Computed values

Within PET-MAD-S 1.6 (machine-learned potential), rhombohedral AsGePZn (R3m, No. 160) is found to have a C44 of 34.06 GPa.
Within PET-OMAD-S (machine-learned potential), rhombohedral PbSSeSn (R3m, No. 160) is found to have a C44 of 44.65 GPa, a Poisson's ratio (Hill) of 0.298, a longitudinal sound velocity v_l (polycrystalline) of 3.497 km s⁻¹, a polycrystalline shear wave velocity of 1.877 km s⁻¹ and a Debye temperature derived from elastic moduli of 210.7 K.
Mo3MnAl2 (P4mm) was studied in MACE-MPA-0 (machine-learned potential), where its C44 equals 74.32 GPa, its Poisson's ratio (Hill) equals 0.322, its longitudinal sound velocity v_l (polycrystalline) equals 6.070 km s⁻¹, its polycrystalline shear wave velocity equals 3.112 km s⁻¹ and its Debye temperature derived from elastic moduli equals 424.7 K.
Within SevenNet-0 (machine-learned potential), tetragonal C3Hf2Ti (I4/mmm, No. 139) is found to have a C44 of 118.2 GPa, a Poisson's ratio (Hill) of 0.258, a longitudinal sound velocity v_l (polycrystalline) of 6.718 km s⁻¹, a polycrystalline shear wave velocity of 3.835 km s⁻¹ and a Debye temperature derived from elastic moduli of 556.1 K.
rhombohedral zinc zirconate (ZnZrO3) (R3c, No. 161) was studied in MACE-MPA-0+D3(BJ) (machine-learned potential), where its C44 equals 60.93 GPa, its Poisson's ratio (Hill) equals 0.327, its longitudinal sound velocity v_l (polycrystalline) equals 6.598 km s⁻¹, its polycrystalline shear wave velocity equals 3.344 km s⁻¹ and its Debye temperature derived from elastic moduli equals 487.8 K.
bct silicon (I4/mmm, No. 139) was studied in DFT (r2SCAN), where its C44 equals 55.21 GPa.
tetragonal FeNi2 (I4/mmm, No. 139) was studied in PET-OMat-S (machine-learned potential), where its C44 equals 121.4 GPa, its Poisson's ratio (Hill) equals 0.283, its longitudinal sound velocity v_l (polycrystalline) equals 5.628 km s⁻¹, its polycrystalline shear wave velocity equals 3.099 km s⁻¹ and its Debye temperature derived from elastic moduli equals 461.9 K.
hexagonal ordered InTe0.5Se0.5 (P63mc, No. 186) was studied in PBEsol+D3, where its C44 equals 11.20 GPa and its Poisson's ratio (Hill) equals 0.293.
Within PET-OMat-S (machine-learned potential), L10 NiPd is found to have a C44 of 102.6 GPa, a Poisson's ratio (Hill) of 0.334, a longitudinal sound velocity v_l (polycrystalline) of 5.024 km s⁻¹, a polycrystalline shear wave velocity of 2.511 km s⁻¹ and a Debye temperature derived from elastic moduli of 355.1 K.
rhombohedral ordered GeTe0.75Se0.25 (R3m, No. 160) was studied in DFT-LDA, where its C44 equals 43.38 GPa, its frequency of the highest optical mode at Γ in the computed cell equals 162.9 cm⁻¹, its mixing energy relative to GeTe and GeSe in the R3m structure equals 16.64 meV/atom, its Poisson's ratio (Hill) equals 0.211, its longitudinal sound velocity v_l (polycrystalline) equals 3.783 km s⁻¹ and its polycrystalline shear wave velocity equals 2.288 km s⁻¹.
Within SevenNet-l3i5 (machine-learned potential), hexagonal N2TaV (P-6, No. 174) is found to have a C44 of 102.0 GPa.
tetragonal C2InMgSc (P-4m2, No. 115) was studied in DFT (PBEsol), where its C44 equals 18.33 GPa, its Poisson's ratio (Hill) equals 0.307, its longitudinal sound velocity v_l (polycrystalline) equals 5.655 km s⁻¹, its polycrystalline shear wave velocity equals 2.985 km s⁻¹ and its Debye temperature derived from elastic moduli equals 395.3 K.
rhombohedral ordered Ge1.5Sn0.5SiN4 (R-3m, No. 166) was studied in PET-OMAD-S (machine-learned potential), where its C44 equals 161.9 GPa, its frequency of the highest optical mode at Γ in the computed cell equals 835.8 cm⁻¹, its mixing energy relative to Ge3Si3N8 and Ge3Sn3N8 in the R-3m structure equals 84.51 meV/atom, its Poisson's ratio (Hill) equals 0.207, its empirically predicted hardness H_V equals 26.39 GPa and its longitudinal sound velocity v_l (polycrystalline) equals 8.847 km s⁻¹.
Within PET-OMAD-S (machine-learned potential), trigonal AuBiCuSn (P3m1, No. 156) is found to have a C44 of 28.67 GPa, a Poisson's ratio (Hill) of 0.364, a longitudinal sound velocity v_l (polycrystalline) of 3.144 km s⁻¹, a polycrystalline shear wave velocity of 1.455 km s⁻¹ and a Debye temperature derived from elastic moduli of 175.1 K.
Within SevenNet-l3i5 (machine-learned potential), RuNiAl2 (P4/mmm) is found to have a C44 of 32.24 GPa.
Within EAM (force field), rhombohedral Al5Ni2 (R-3m, No. 166) is found to have a C44 of 51.70 GPa.
When AgInSe2 (I-42d) is measured, the longitudinal speed of sound is 3.3 km/s (by ultrasonic resonance interference, on a polycrystal), the transverse speed of sound is 1.515 km/s (tetragonal chalcopyrite, ceramic, ultrasonic resonance interference) and the Debye temperature is 138 K (chalcopyrite, single crystal). chalcopyrite silver indium selenide (I-42d, No. 122) was studied in DFT-LDA, where its C44 equals 21.95 GPa, its Poisson's ratio (Hill) equals 0.380, its longitudinal sound velocity v_l (polycrystalline) equals 3.689 km s⁻¹, its polycrystalline shear wave velocity equals 1.625 km s⁻¹ and its Debye temperature derived from elastic moduli equals 182.7 K.
tetragonal ordered Hf0.5Zr0.5Si0.5Ge0.5O4 (I-4, No. 82) was studied in MACE-MPA-0 (machine-learned potential), where its C44 equals 72.27 GPa, its frequency of the highest optical mode at Γ in the computed cell equals 791.7 cm⁻¹, its mixing energy relative to HfZrGe2O8 and HfZrSi2O8 in the I-4 structure equals 3.326 meV/atom, its Poisson's ratio (Hill) equals 0.317, its longitudinal sound velocity v_l (polycrystalline) equals 7.144 km s⁻¹ and its polycrystalline shear wave velocity equals 3.701 km s⁻¹.
rhombohedral ordered Cd0.75Hg0.25S0.25Te0.75 (R3m, No. 160) was studied in Stillinger-Weber (force field), where its C44 equals 19.24 GPa, its Poisson's ratio (Hill) equals 0.302, its longitudinal sound velocity v_l (polycrystalline) equals 3.453 km s⁻¹, its polycrystalline shear wave velocity equals 1.838 km s⁻¹ and its Debye temperature derived from elastic moduli equals 193.7 K.
Within PET-OMat-S (machine-learned potential), tetragonal Al5Cu2Ni3 (P4/mmm, No. 123) is found to have a C44 of 104.1 GPa, a Poisson's ratio (Hill) of 0.313, a longitudinal sound velocity v_l (polycrystalline) of 6.147 km s⁻¹, a polycrystalline shear wave velocity of 3.206 km s⁻¹ and a Debye temperature derived from elastic moduli of 460.6 K.
tetragonal ordered InP0.6As0.4 (I-4m2, No. 119) was studied in PET-OMat-S (machine-learned potential), where its C44 equals 38.31 GPa, its Poisson's ratio (Hill) equals 0.272, its empirically predicted hardness H_V equals 4.376 GPa, its longitudinal sound velocity v_l (polycrystalline) equals 4.344 km s⁻¹, its polycrystalline shear wave velocity equals 2.432 km s⁻¹ and its Debye temperature derived from elastic moduli equals 266.4 K.
Within SevenNet-l3i5 (machine-learned potential), trigonal Al2GeNi9 (P-3m1, No. 164) is found to have a C44 of 66.44 GPa, a Poisson's ratio (Hill) of 0.329, a longitudinal sound velocity v_l (polycrystalline) of 6.093 km s⁻¹, a polycrystalline shear wave velocity of 3.077 km s⁻¹ and a Debye temperature derived from elastic moduli of 457.9 K.
When CdSnP2 (I-42d) is measured, the Debye temperature is 264 K (chalcopyrite). Within PET-MAD-S 1.6 (machine-learned potential), cadmium tin phosphide chalcopyrite is found to have a C44 of 36.75 GPa, a Poisson's ratio (Hill) of 0.314, a longitudinal sound velocity v_l (polycrystalline) of 4.489 km s⁻¹, a polycrystalline shear wave velocity of 2.339 km s⁻¹ and a Debye temperature derived from elastic moduli of 264.6 K.
trigonal Co2Ir (P-3m1, No. 164) was studied in MACE-MPA-0 (machine-learned potential), where its C44 equals 114.2 GPa, its Poisson's ratio (Hill) equals 0.274, its longitudinal sound velocity v_l (polycrystalline) equals 5.653 km s⁻¹, its polycrystalline shear wave velocity equals 3.152 km s⁻¹ and its Debye temperature derived from elastic moduli equals 450.9 K.
Within DFT (PBEsol), rhombohedral AlInO3 (R32, No. 155) is found to have a C44 of 83.02 GPa, a frequency of the highest optical mode at Γ in the computed cell of 668.0 cm⁻¹, a Poisson's ratio (Hill) of 0.305, a longitudinal sound velocity v_l (polycrystalline) of 7.347 km s⁻¹, a polycrystalline shear wave velocity of 3.892 km s⁻¹ and a Debye temperature derived from elastic moduli of 589.7 K.
Zr4CoAu (I422) was studied in EAM (force field), where its C44 equals 33.27 GPa.
Within PET-OMat-S (machine-learned potential), hexagonal AlC2V (P63mc, No. 186) is found to have a C44 of 68.54 GPa.
Ti3Hf2C2N3 (R3m) was studied in PET-MAD-S 1.6 (machine-learned potential), where its C44 equals 190.9 GPa.
Within r2SCAN+D3(BJ)-ATM, tetragonal Ge2LaO8Ta (I-4m2, No. 119) is found to have a C44 of 57.06 GPa, a frequency of the highest optical mode at Γ in the computed cell of 895.7 cm⁻¹, a Poisson's ratio (Hill) of 0.339, a longitudinal sound velocity v_l (polycrystalline) of 6.560 km s⁻¹, a polycrystalline shear wave velocity of 3.237 km s⁻¹ and a Debye temperature derived from elastic moduli of 464.9 K.
hexagonal C2N2Nb3V (P-6m2, No. 187) was studied in PET-MAD-S 1.6 (machine-learned potential), where its C44 equals 85.91 GPa, its Poisson's ratio (Hill) equals 0.328, its longitudinal sound velocity v_l (polycrystalline) equals 7.207 km s⁻¹, its polycrystalline shear wave velocity equals 3.645 km s⁻¹ and its Debye temperature derived from elastic moduli equals 527.2 K.
rhombohedral AsB8N4P3 (R3m, No. 160) was studied in SevenNet-0 (machine-learned potential), where its C44 equals 88.77 GPa, its frequency of the highest optical mode at Γ in the computed cell equals 1030 cm⁻¹ and its mixing energy relative to B2NP and B2NAs in the R3m structure equals 1.906 meV/atom.
rhombohedral CoOPtSe (R3m, No. 160) was studied in PET-MAD-S 1.6 (machine-learned potential), where its C44 equals 53.79 GPa.